Calculated properties

PBE0 predicts that zircon-type LuPO4 (I41/amd) has a calculated minimum direct band gap of 8.74 eV. In the lab, it shows a band gap of 8.27 eV (approximate).
GGA-PBEsol gives CdEuGeSe4 (Ama2) a unit cell dimension a of 10.570 Å, a unit-cell edge length b of 10.397 Å and a unit cell dimension c of 6.630 Å. When it is measured, a = 10.752, b = 10.627, c = 6.674 Å (293 K, X-ray diffraction, on the paper's own axes).
G₀W₀@r2SCAN predicts that wurtzite magnesium telluride (using the r2SCAN-rVV10 relaxed structure) has a calculated E_g of 4.14 eV. As measured, MgTe (P63mc) has a band gap of 3.49 eV (β, wurtzite, direct).
HSE06, corrected for spin-orbit coupling predicts that antifluorite lithium telluride has a calculated minimum direct band gap of 3.75 eV.
vdW-DF3-opt2 predicts that alpha-strontium metasilicate (C2/c) has a formation energy of -3.19 eV per atom. In the lab, it shows a formation enthalpy of -371.2 kcal/mol (single crystal, 298 K).
DFT-LDA gives Bi2I4O13 (P212121) a unit cell dimension a of 5.515 Å, a unit-cell edge length b of 12.139 Å and a unit cell dimension c of 16.511 Å. Experimentally, it has a = 5.683, b = 12.394, c = 16.849 Å (163 K, diffraction, on the paper's own axes).
GGA-PBE predicts that ScNi2 (Fd-3m) has a unit cell dimension a of 6.916 Å. As measured, it has a = 6.926 Å (C15 Cu2Mg type).
r2SCANh gives cotunnite-type barium bromide an average volume per atom of 34.6 A^3/atom. As measured, it has a volume of 33.90 Å³/atom (diffraction).
r²SCAN gives NbTbBa2O6 (I4/m) an ion-clamped dielectric constant of 4.45.
optB88-vdW predicts that MgCu2-type cerium dialuminide has a bulk modulus B_0 of 70 GPa. When it is measured, the bulk modulus is 69 GPa.
r2SCANh gives orthorhombic calcium metatantalate (remark: of the electrons alone, at long wavelengths) a refractive index of 2.08 and a birefringence δ of 0.163.
r2SCAN+D4 gives Th3P4-type La3S4 an aggregate shear modulus of 29.6 GPa, an E_iso of 79.1 GPa, an isotropic transverse contraction ratio of 0.338, an elastic stiffness c11 of 119 GPa, an elastic stiffness c12 of 63.0 GPa and an elastic stiffness c13 of 63.0 GPa.
optB88-vdW predicts that Th3P4-type hafnium(IV) nitride has a bulk modulus B_0 of 228 GPa. Measurements on it find a bulk modulus of 227 GPa (cubic (c-Hf3N4)).
PET-OMat (a learned potential that was trained on PBE), at its own relaxed structure and not DFT's gives tetragonal cerium dicarbide (I4/mmm) a formation energy of -0.18 eV per atom. In experiments on CeC2 (I4/mmm), the formation enthalpy is -97.1 kJ/mol (tetragonal, 298 K).
optB86b-vdW predicts that AlSc2 (P63/mmc) has a local spin moment on Sc of 0.00 Bohr magnetons.
r2SCANh gives Ba2B10O17 (P-1) a calculated minimum direct band gap of 7.47 eV.
revPBE+D3 predicts that ferruccite (sodium tetrafluoroborate) has a calculated minimum direct band gap of 8.35 eV.
revPBE+D3 gives alpha-beryllium hydride (Ibam) an average volume per atom of 6.8 A^3/atom. Measurements on BeH2 (Ibam) find a volume of 8.09 Å³/atom (diffraction).
r²SCAN predicts that stannite-type copper zinc germanium selenide has a formation energy of -0.43 eV per atom.
revPBE gives InZr2C MAX phase a bulk modulus B_0 of 114 GPa. When it is measured, the bulk modulus is 127 GPa (211 MAX phase, hexagonal, powder, high-pressure XRD in DAC).
vdW-DF3-opt2 gives SnGa4S7 (Pc) an average volume per atom of 23.0 A^3/atom. Measurements on SnGa4S7 (Pc) find a volume of 22.91 Å³/atom (293 K, diffraction).
r2SCAN+D3 gives wurtzite-derived zinc silicon nitride a unit cell dimension a of 5.216 Å, a unit-cell edge length b of 6.231 Å and a unit cell dimension c of 5.005 Å. In the lab, it shows a = 5.246, b = 6.28, c = 5.022 Å (powder XRD, on the paper's own axes).
GGA-PBE gives rock-salt lithium chloride a formation energy of -1.84 eV per atom. Experimentally, LiCl (Fm-3m) has a formation enthalpy of -97.7 kcal/mol, or -2.12 eV/atom (single crystal, 298 K).
QSGW with the vertex predicts that antimony selenoiodide (Pnma) (using the r2SCAN-rVV10 relaxed structure) has a calculated E_g of 2.22 eV. As measured, it has an optical gap of 1.63 eV (optical absorption).